Simulation summary

Crystal; Symmetry; Case; Theory; Result; observed
Cu2GaAlO4; No. 164; -; DFT-PBEsol; "single-crystal elastic constant C33 539.0 GPa; single-crystal elastic constant C44 33.43 GPa; VRH Poisson's ratio 0.322; longitudinal wave velocity of the polycrystalline aggregate 6.840 km s⁻¹; polycrystalline shear wave velocity 3.505 km s⁻¹; Debye temperature derived from elastic moduli 534.9 K"; -
wurtzite AlAs; P63mc; -; SCAN; "single-crystal elastic constant C33 164.6 GPa; single-crystal elastic constant C44 35.63 GPa; VRH Poisson's ratio 0.260; Vickers hardness (empirical model) 6.642 GPa; longitudinal wave velocity of the polycrystalline aggregate 6.045 km s⁻¹; polycrystalline shear wave velocity 3.443 km s⁻¹"; "AlAs (F-43m): Poisson's ratio 0.27, longitudinal speed of sound 5.7 km/s (approximate, derived from GaAs/AlAs superlattice line frequencies with elastic model, along growth axis, Raman folded acoustic phonons); AlAs (sphalerite, F-43m): microindentation hardness 5 GPa (50 g load)"
InAlO3; No. 167; -; DFT-PBE; "single-crystal elastic constant C33 284.3 GPa; single-crystal elastic constant C44 83.85 GPa; VRH Poisson's ratio 0.324; longitudinal wave velocity of the polycrystalline aggregate 6.718 km s⁻¹; polycrystalline shear wave velocity 3.425 km s⁻¹; Debye temperature derived from elastic moduli 525.4 K"; -
AlN (aluminum nitride); No. 187; -; rev-vdW-DF2; "single-crystal elastic constant C33 40.57 GPa; single-crystal elastic constant C44 36.59 GPa"; -
RbAgS; P4/nmm; -; DFT-PBEsol; "single-crystal elastic constant C33 40.71 GPa; single-crystal elastic constant C44 12.41 GPa; VRH Poisson's ratio 0.293; longitudinal wave velocity of the polycrystalline aggregate 3.136 km s⁻¹; polycrystalline shear wave velocity 1.698 km s⁻¹; Debye temperature derived from elastic moduli 194.3 K"; -
SnSSe; No. 156; -; PBE+D3(BJ); "single-crystal elastic constant C33 31.97 GPa; single-crystal elastic constant C44 11.58 GPa"; -
Pb2TiSnO6; No. 123; -; DFT-PBE; "single-crystal elastic constant C33 260.2 GPa; single-crystal elastic constant C44 85.10 GPa"; -
Ca2PCl; No. 156; -; DFT (LDA); "single-crystal elastic constant C33 82.81 GPa; single-crystal elastic constant C44 1.59 GPa; VRH Poisson's ratio 0.397"; -
hexagonal cadmium selenide; -; -; DFT-r2SCAN; "single-crystal elastic constant C33 82.36 GPa; single-crystal elastic constant C44 12.83 GPa; T_m 1387 K; VRH Poisson's ratio 0.370; longitudinal wave velocity of the polycrystalline aggregate 3.614 km s⁻¹; polycrystalline shear wave velocity 1.643 km s⁻¹"; C33 83.6 GPa (hexagonal), C44 13 GPa (hexagonal, 298 K, ultrasound), melting point 1512 K (maximum melting point, at 41 kPa), Poisson's ratio 0.37, longitudinal speed of sound 3.86 km/s (single crystal, 300 K, piezoelectrically active mode), transverse speed of sound 1.622 km/s (polycrystal, 295 K, ultrasonic pulse-echo)
t-zirconia; -; -; vdW-DF-cx; "single-crystal elastic constant C33 349.5 GPa; single-crystal elastic constant C44 42.83 GPa; VRH Poisson's ratio 0.318; longitudinal wave velocity of the polycrystalline aggregate 7.197 km s⁻¹; polycrystalline shear wave velocity 3.717 km s⁻¹; Debye temperature derived from elastic moduli 553.1 K"; "Poisson's ratio 0.31 (298 K, partially stabilised with 3 mol% Y2O3); ZrO2 (phase not stated): longitudinal speed of sound 7020 m/s (ceramic, sample density 5.70 g/cm3), transverse speed of sound 3660 m/s (ceramic, sample density 5.70 g/cm3)"
HgZnSiS4; I-4; on the lattice of HgZnSiSe4; DFT-PBE; "single-crystal elastic constant C33 44.98 GPa; single-crystal elastic constant C44 24.85 GPa"; -
K2Na2OI2; No. 139; -; DFT-PBEsol; "single-crystal elastic constant C33 43.50 GPa; single-crystal elastic constant C44 5.17 GPa; VRH Poisson's ratio 0.303; longitudinal wave velocity of the polycrystalline aggregate 3.023 km s⁻¹; polycrystalline shear wave velocity 1.606 km s⁻¹; Debye temperature derived from elastic moduli 171.5 K"; -
wurtzite aluminum antimonide; -; -; DFT-PBE; "single-crystal elastic constant C33 104.6 GPa; single-crystal elastic constant C44 23.02 GPa"; -
wurtzite LiBr; P63mc; -; DFT-PBE; "single-crystal elastic constant C33 30.26 GPa; single-crystal elastic constant C44 6.68 GPa; VRH Poisson's ratio 0.340; longitudinal wave velocity of the polycrystalline aggregate 3.198 km s⁻¹; polycrystalline shear wave velocity 1.576 km s⁻¹; Debye temperature derived from elastic moduli 178.6 K"; "LiBr (Fm-3m): Poisson's ratio 0.256 (298 K, isotropic value quoted from compiled elastic data); LiBr (rock salt, Fm-3m): longitudinal speed of sound 3.613 km/s (300 K, Hill average of single-crystal elastic constants, ultrasonic pulse), transverse speed of sound 2.083 km/s (295 K, Hill average of single-crystal elastic constants, ultrasonic pulse), Debye temperature 250.6 K (295 K, from elastic constants, Hill average of room-temperature elastic constants)"
K2PdC2; No. 164; -; DFT (LDA); "single-crystal elastic constant C33 313.8 GPa; single-crystal elastic constant C44 6.28 GPa; VRH Poisson's ratio 0.317"; -
2H-niobium disulfide; -; -; r2SCAN+D3(BJ); "single-crystal elastic constant C33 52.00 GPa; single-crystal elastic constant C44 6.89 GPa; VRH Poisson's ratio 0.298"; -
YSc2N3; P-3m1; -; DFT-r2SCAN; "single-crystal elastic constant C33 411.0 GPa; single-crystal elastic constant C44 145.4 GPa; VRH Poisson's ratio 0.198; longitudinal wave velocity of the polycrystalline aggregate 8.927 km s⁻¹; polycrystalline shear wave velocity 5.480 km s⁻¹; Debye temperature derived from elastic moduli 776.8 K"; -
Nb3Se4; No. 176; -; DFT-PBEsol; "single-crystal elastic constant C33 178.3 GPa; single-crystal elastic constant C44 68.66 GPa; VRH Poisson's ratio 0.253; longitudinal wave velocity of the polycrystalline aggregate 4.781 km s⁻¹; polycrystalline shear wave velocity 2.749 km s⁻¹; Debye temperature derived from elastic moduli 328.5 K"; -
SnSi13; No. 146; in the GeSi13 lattice; DFT-PBEsol; "single-crystal elastic constant C33 195.2 GPa; single-crystal elastic constant C44 52.37 GPa; VRH Poisson's ratio 0.259; longitudinal wave velocity of the polycrystalline aggregate 7.923 km s⁻¹; polycrystalline shear wave velocity 4.518 km s⁻¹; Debye temperature derived from elastic moduli 548.8 K"; -
CdI2-type hafnium diselenide; -; -; rev-vdW-DF2; "single-crystal elastic constant C33 39.18 GPa; single-crystal elastic constant C44 11.50 GPa"; -
BAlN2; No. 115; -; DFT-PBE; "single-crystal elastic constant C33 502.0 GPa; single-crystal elastic constant C44 210.1 GPa"; -
ordered ZnS0.5Te0.5; No. 160; -; DFT-PBEsol; "single-crystal elastic constant C33 115.5 GPa; single-crystal elastic constant C44 23.20 GPa; VRH Poisson's ratio 0.303; longitudinal wave velocity of the polycrystalline aggregate 4.325 km s⁻¹; polycrystalline shear wave velocity 2.300 km s⁻¹; Debye temperature derived from elastic moduli 267.3 K"; -
WC-type vanadium nitride; No. 187; -; DFT-PBE; "single-crystal elastic constant C33 890.5 GPa; single-crystal elastic constant C44 267.2 GPa"; -
CaMg2Sb2; No. 164; -; DFT-r2SCAN; "single-crystal elastic constant C33 74.48 GPa; single-crystal elastic constant C44 30.26 GPa; VRH Poisson's ratio 0.225; longitudinal wave velocity of the polycrystalline aggregate 4.623 km s⁻¹; polycrystalline shear wave velocity 2.754 km s⁻¹; Debye temperature derived from elastic moduli 297.0 K"; longitudinal speed of sound 4.33 km/s (polycrystal), transverse speed of sound 2.716 km/s (polycrystal)